DFT results

ordered ZnTe0.25Se0.25S0.5 in Cm, 1 + 1 superlattice | r2SCAN meta-GGA | hole eff. mass (directional harmonic avg.): 0.362 m0
CoO2, 2D sheet, two layers, parallel, O over Co | PBE+D3(BJ) | DOS within ~0.2 eV of EF: 0.747 states/eV per atom | DOS spin polarization near EF: -78.15 % | largest local spin magnetic moment μ_spin: 0.748 μ_B | adhesion energy between the two layers: 0.284 J m-2
CoNiCu2 in P4mm | PET-OMat-S (machine-learned potential) | elastic stiffness constant C44: 98.79 GPa | polycrystalline Poisson's ratio ν (Hill average): 0.316 | longitudinal sound speed in the polycrystalline material: 5.367 km/s | polycrystalline shear wave velocity: 2.781 km/s | Debye temperature from elastic constants: 413.1 K
chalcopyrite CuGaSe2 in I-42d | PET-OMAD-S (machine-learned potential) | cell volume per atom: 21.5 Å³/atom [lab value: volume = 21.76 Å³/atom (293 K, diffraction)]
AlInScN3 in Cm | DFT (PBE) | hole eff. mass (directional harmonic avg.): 1.562 m0
SnZrSrBaO6 in Pmmm, 1 + 1 superlattice | DFT (PBE) | cell volume per atom: 14.6 Å³/atom
CdBr2, 2D sheet, two layers, turned 180°, Br over a deeper Br | r2SCAN+D3(BJ) | electron affinity (EA): 3.84 eV
GeBi2SeTe3, 2D sheet, two layers, turned 180°, Se over Bi | rVV10 | adhesion energy between the two layers: 0.398 J m-2
SnS2, 2D sheet, two layers, turned 180°, S over S | rVV10 | ionization energy: 6.84 eV
Zn2TeSe in P3m1 | HSE06@PBE | calculated band-gap energy: 1.30 eV [lab value: ZnSe0.5Te0.5 (alloy, F-43m): band gap = 2.3 eV]
WSTe in P63mc | PET-MAD-S 1.6+D3(BJ) (machine-learned potential) | cell volume per atom: 21.2 Å³/atom
Sb3AlAs2P2 in Pmm2, 1 + 1 superlattice | DFT (PBE) | mass density: 5.167 g cm⁻³ | mean NN distance: 2.581 angstrom | lattice parameter a: 3.984 angstrom | lattice parameter b: 11.03 angstrom | lattice constant c: 4.417 angstrom | avg. distance from As to its 3 NNs: 2.676 angstrom
AlWB in Cmcm | DFT (PBEsol) | calculated band-gap energy: 0.00 eV
TiMo2RuCN in Pmm2, 2 + 2 superlattice | PET-OMAD-S (machine-learned potential) | cell volume per atom: 11.7 Å³/atom
ordered Hf0.5Zr0.5 in P-6m2, 3 + 3 superlattice | DFT (PBE) | DOS within ~0.4 eV of EF: 1.008 states/eV per atom | directionally averaged bare plasma frequency: 3.686 eV | in-plane Drude plasma frequency: 3.814 eV | c-axis unscreened plasma energy: 3.416 eV | orientationally averaged ρλ figure of merit: 16.80 10⁻¹⁶ Ω m² | basal-plane resistivity scaling figure of merit (ρ0λ): 16.26 10⁻¹⁶ Ω m²
PdIrCo4Pt2 in P2/m, 1 + 1 superlattice | DFT (PBEsol) | E_form: 0.04 eV per atom